SnGe3S4 (space group C2/m) by AM05 → formation energy per atom -0.2 eV per atom
SnSi3Ge4 (space group P-4m2), +1.6% uniaxial strain along [001], other dimensions held by GFN1-xTB (tight binding) (remark: doubtful: the gap is so narrow that the bands may be inverted) → me* 0.25 m₀
ordered Mg0.5Zn0.5O (space group R-3m) by SCAN (remark: doubtful: it includes the strain energy of another functional's geometry) → energy difference ΔE with respect to the Pmmn phase 2.47 meV atom⁻¹
MgCdSTe (space group R3m), +1% biaxial strain in the (11-20) plane by CHGNet 0.3.0 (machine-learned potential) → E_strain 0.813 meV atom⁻¹, ⟨σ∥⟩ (tension positive) 0.417 GPa
LaIrGe3 (space group I4mm), (001) biaxial strain, ε∥ = +2%, ε⊥ = 0 by MACE-MPA-0 (machine-learned potential) → E_strain 12.88 meV atom⁻¹, ⟨σ∥⟩ (tension positive) 4.841 GPa
HfSnO4 (space group Cmmm), +1.6% biaxial strain in the (100) plane by LDA → me* 0.34 m₀
LaCu2Si2 (space group I4/mmm) by PBE → average volume per atom 17 Å3/atom
IrAl3 (space group Pm-3m) by PET-MAD-S 1.6 (machine-learned potential) → lowest zone-center optical phonon frequency (negative if imaginary) 131.1 cm-1
In2PAs (space group P-4m2) by GFN1-xTB (tight binding) → lowest zone-center optical phonon frequency (negative if imaginary) 33.29 cm-1
YScInN3 (space group P3m1) by PBEsol → me* 0.46 m₀
chlorargyrite (AgCl) by PET-MAD-S 1.6 (machine-learned potential) → average volume per atom 21 Å3/atom; vs expt.: volume = 21.33 Å³/atom (diffraction)
ordered Sn0.5Si0.5O2 (space group P21), (001) biaxial strain, ε∥ = +3%, ε⊥ = 0 by PBEsol (remark: doubtful) → direction-averaged hole mass mh (harmonic mean) 4.956 m₀
LaYAl2O6 (space group I-42m), under biaxial strain of -3% in the (001) plane by PBE → average volume per atom 10 Å3/atom
BiAlO3 (space group R-3c), pressure: 2.5 GPa by PBEsol → computed minimum vertical band gap 2.662 eV
Fe (space group Fm-3m) by PW91 (remark: doubtful) → average volume per atom 10 Å3/atom; vs expt.: volume = 11.58 Å³/atom (diffraction)
ordered Mg0.5Cd0.5S (space group R-3m), uniaxial strain ε = -2.4% along [11-20] by HSE06@PBE → computed band-gap energy 2.2 eV